Task: estimate the HSE06 result for CaF2 (Pnma).
Answer: calculated bandgap energy 10.02 eV
As measured, CaF2 (Fm-3m) has a band gap of 12.0 eV.

Q: What does r²SCAN give for NbPd<sub>2</sub> (No. 71)?
A: The magnetic moment is 0.00 Bohr magnetons per atom.

Q: What does r²SCAN give for the Chevrel-phase Mo<sub>3</sub>Te<sub>4</sub> (10-11) surface?
A: The non-dissociative H<sub>2</sub> adsorption energy with the r2SCAN functional is -0.45 eV.

Q: What does r²SCAN give for PdPt<sub>3</sub>Pb<sub>4</sub> (No. 189)?
A: The calculated bandgap energy is 0.00 eV.

Task: estimate the r²SCAN result for AuNPd$_{3}$ (Pm$\bar{3}$m, cubic).
Answer: shear modulus 35 GPa and elastic modulus (E) 99 GPa

Q: What does r²SCAN give for Sc3HfN (P3m1)?
A: The atomic volume is 19.3 Å^3/atom.

Q: What does r2SCAN+rVV10 give for Ba<sub>2</sub>MgZn<sub>3</sub>As<sub>4</sub> (No. 132)?
A: The magnetic moment is 0.00 Bohr magnetons per atom.

Task: estimate the HSE06 result for Ba<sub>3</sub>Sn<sub>2</sub>Te<sub>6</sub> (No. 167).
Answer: atomic volume 42.8 Å^3/atom